Simulation summary

[r2SCAN meta-GGA] rutile GeO2 (space group P42/mnm), temperature: 300: c-axis κ_lat at 300 K from first-principles Boltzmann transport (r²SCAN) = 62.24 W/mK; vs observed: GeO2 (P42/mnm): thermal conductivity 52.9 W/(m K) (film, 1100 nm, along c, 300 K, time-domain thermoreflectance)
[Boltzmann equation in the hybrid HSE06] CuKO2 (space group Cmcm, No. 63), temperature: 300: average κ_L at 300 K (HSE06, BTE) = 6.54 W/mK, smallest principal value of the HSE06 BTE lattice thermal conductivity tensor at 300 K = 1.81 W/mK, HSE06 Boltzmann-transport lattice thermal conductivity anisotropy (highest/lowest direction) at 300 K = 8.25, phonon ⟨Γ/ω⟩ at 300 K (HSE06, BTE) = 2.67 %, HSE06 BTE fraction of phonon thermal conductivity arising from intermode tunneling at 300 K = 4.74 %
[r²SCAN, Reuss's bound at 300 K] ZrSn3O8 (space group Pmn21): Reuss bulk modulus K_R at 300 K (r2SCAN) = 198.0 GPa
[r²SCAN+rVV10] NS2AsF6 (space group C2/m, No. 12), (11-1) surface: ionization energy = 8.3 eV
[a model fitted to full electron-phonon transport (PBEsol, on bands fitted to HSE06's)] pseudobrookite TiSc2O5, carriers: holes: peak directionally averaged thermoelectric power factor for holes, predicted by a model fit to full matrix elements = 7.4 μW/(cm K²)
[Boltzmann equation in r²SCAN+rVV10, with Cl's mass set to 79.9] MgSi2P2Cl2 (space group R-3m), temperature: 300, mass of: Cl, mass: 79.9: directionally averaged κ_L at 300 K from the r2SCAN phonon BTE with one element's mass altered = 22.36 W/mK, largest principal value of the r2SCAN BTE lattice thermal conductivity tensor at 300 K with the mass of one element artificially altered = 33.14 W/mK, minimum over directions of the lattice thermal conductivity κ_l at 300 K from r2SCAN Boltzmann transport with mass substitution on one element = 0.79 W/mK, lattice thermal conductivity anisotropy κ_max/κ_min at 300 K with one element's mass changed (BTE, r2SCAN) = 42.12, r2SCAN BTE isotope-pure κ_ph at T = 300 K, averaged over directions, with one element assigned a different mass = 23.26 W/mK, average phonon linewidth-to-frequency ratio at 300 K from the r2SCAN Boltzmann transport equation with the mass of one element modified = 1.50 %
[DFT (PBEsol)] A15 SnTa3: density = 15.10 g/cm3, energy relative to the most stable decomposition products = 2 meV atom⁻¹, electronic density of states at the Fermi level N(E_F) = 1.36 per eV per atom
[r²SCAN+U] MnNi3O4 (space group Cmmm, No. 65), temperature: 300: Γ_4ph/Γ_total of heat-carrying phonons at 300 K (r2SCAN+U, BTE) = 8.0 %, r2SCAN+U BTE phonon MFP at 50% thermal conductivity accumulation at 300 K = 133.0 nm
[r²SCAN+rVV10] Sn3In10Tl2Te19 (space group C2, No. 5): formation enthalpy = -0.4 eV/atom
[TASK] Al3GaAs4 (space group P6_3mc, No. 186): calculated bandgap energy = 2.3 eV; vs observed: Ga0.25Al0.75As (alloy, F-43m): band gap 2.0 eV (300 K, indirect, Schottky barrier photoresponse)
[HSE06 hybrid DFT] Nb2Be2O7 (space group C2, No. 5): cell volume per atom = 11 Å³/atom
[r2SCAN meta-GGA] Li3UO3N (space group C2/m): total magnetic moment per atom = 0.0 μB/atom
[r2SCAN meta-GGA] Al3OsMn (space group I4mm, No. 107): total magnetic moment per atom = 0.0 μB/atom
[HSE06 hybrid DFT] Sn4In8Cd4AsP15 (space group Cm, No. 8): calculated bandgap energy = 1.2 eV
[HSE06 with spin-orbit coupling where it matters, at 300 K] Cu2ZnGaSi2P3S3 (space group P31), carriers: electrons: n-type DOS effective mass m_d* at the HSE06 level = 1.95 m₀
[HSE06, on the structure from r²SCAN+U] Ti2Cu3Na6GeO12 (space group Pc, No. 7): electronic part of the relative permittivity (ε_el) = 3.18